Computed values

| Compound | Space group | System | Method | Remark | Result | measured |
|---|---|---|---|---|---|---|
| AlIr2Nb | Fm-3m | - | r²SCAN | - | calculated band gap 0.00 eV | - |
| AgO3Ta | C2/m | - | r²SCAN | doubtful: two programs disagree under PBEsol | extinction coefficient at 193 nm 1.191 | - |
| Mg2TeO5 | C2/c | - | mTASK | - | calculated smallest direct gap 4.606 eV | - |
| Ni4Ta3 | I4/mmm | +0.8% biaxial strain in the (110) plane | EAM (force field) | doubtful: it relaxed to a cell whose proportions differ from the given one's by over 8% | energy relative to the unstrained cell 1.445 meV/atom; mean in-plane stress, positive in tension 2.100 GPa | - |
| MnNd2ReSn2 | P-4m2 | at 1.5 GPa | PBEsol+DMFT | - | largest lasting moment of a d shell in the paramagnet 3.134 μB; largest instantaneous moment of a d shell 3.370 μB | - |
| Pd5Ti3 | P4/mmm | -2.4% uniaxial strain along [100] | EAM (force field) | - | energy relative to the unstrained cell 0.244 meV/atom; uniaxial stress, positive in tension -0.160 GPa | - |
| Br5ClRb2Zr | I4mm | - | HSE06 | - | calculated band gap 3.95 eV | - |
| CoS2Sr | P4/nmm | - | r²SCAN | doubtful: the cells may be in different spin or electronic states, so their differences needn't come from the stated change | density 4.499 g/cm³; mean distance to the nearest neighbour 2.440 Å; lattice constant a 4.234 Å; lattice constant c 8.675 Å; mean distance from the Sr site to its 14 nearest neighbours 3.306 Å | - |
| C2CrN2W3 | P3m1 | - | RPA@PBEsol | doubtful: it includes the strain energy of another functional's geometry | energy of formation -0.17 eV/atom | - |
| Al2GaN6Sc3 | Cm | -1.6% uniaxial strain along [001] | SCAN | - | mean electron mass 0.77 m_e | - |
| V4CdO10 | Amm2 | +1.5% uniaxial strain along [001], other dimensions held | HSE12 | - | net moment 0.13 μB/atom | - |
| HfN2W3 | P4mm | - | r²SCAN | - | volume 12.6 Å³/atom | - |
| Au2Lu | P6/mmm | +2.4% uniaxial strain along [0001] | HSE06 | - | lowest optical phonon at the zone centre (negative if imaginary) 44.58 cm⁻¹ | - |
| GaHgSbTe | R3m | - | r²SCAN | - | bulk modulus 45 GPa | - |
| Ca5SnTl4 | P4/mmm | - | r²SCAN | - | volume 28.6 Å³/atom | - |
| CdCeZn | P-62m | - | HSE06 | doubtful: it includes the strain energy of another functional's geometry | energy of formation -0.51 eV/atom | - |
| C3HClTe3 | P21/c | at 4 GPa | DSH | - | calculated smallest direct gap 1.504 eV | - |
| chalcopyrite As2CdSn | I-42d | -0.75% biaxial strain in the (110) plane | PBEsol | - | reflectance at 589 nm 38.59 %; refractive index at 589 nm 3.401; extinction coefficient at 589 nm 1.668; refractive index at 193 nm 1.063; extinction coefficient at 193 nm 2.315 | unstrained As2CdSn (I-42d): refractive index 3.7 (experimental value quoted from a compilation) |
| BaO8V5 | P4/m | - | PBEsol | without LO-TO splitting | top optical phonon 627 cm-1 | - |
| L21 AlRu2Ti | - | - | LAK | - | density of states within about 0.2 eV of the Fermi level 0.871 states/eV per atom; mean Fermi velocity 3.325 10⁵ m/s | - |
| hexagonal B2Nb | - | +3.6% biaxial strain in the (10-10) plane, other dimensions held | r²SCAN | - | mean distance to the nearest neighbour 2.021 Å; shortest distance from B to its first shell of neighbours 1.790 Å; longest distance from B to its first shell of neighbours 1.841 Å | - |
| ordered In0.6Ga0.4P0.2As0.8 | Cm | - | PBEsol | - | volume 25.3 Å³/atom | - |
| He | Im-3m | at 2 GPa | r2SCAN+D3(BJ) | - | volume 10.2 Å³/atom | - |
| Al6ErY2Zn6 | Fmmm | - | HISS | - | density of states within about 0.4 eV of the Fermi level 0.209 states/eV per atom; spin polarisation near the Fermi level -0.08 %; largest spin moment on one atom 3.039 μB | - |
| K2TeI6 | I4/m | on the lattice of K2TeAt6 | LDA | - | mean electron mass 0.64 m_e | - |
| Cr5TiTl2 | P-4m2 | - | HSE06 | - | density of states within about 0.2 eV of the Fermi level 0.404 states/eV per atom | - |
| Ag2AsGaSe4 | I-4 | - | HSE06 | - | energy of formation -0.26 eV/atom | - |
| Pb3CdSe2Te2 | R-3m | - | HSE06 | - | calculated band gap 1.05 eV | - |
| Rb2CdGeSe4 | I-4 | - | SOGGA11 | - | mean electron mass 0.71 m_e | - |
| S4SeTeTi3 | P3m1 | at 2 GPa | r2SCAN+D3(BJ) | - | density of states within about 0.2 eV of the Fermi level 0.303 states/eV per atom | - |
| Ag7Cu | R-3m | -3% biaxial strain in the (0001) plane | PBEsol | - | calculated band gap 0.00 eV | - |
| K2GeF6 | P-3m1 | +1.2% biaxial strain in the (0001) plane | LDA | - | calculated band gap 5.80 eV | - |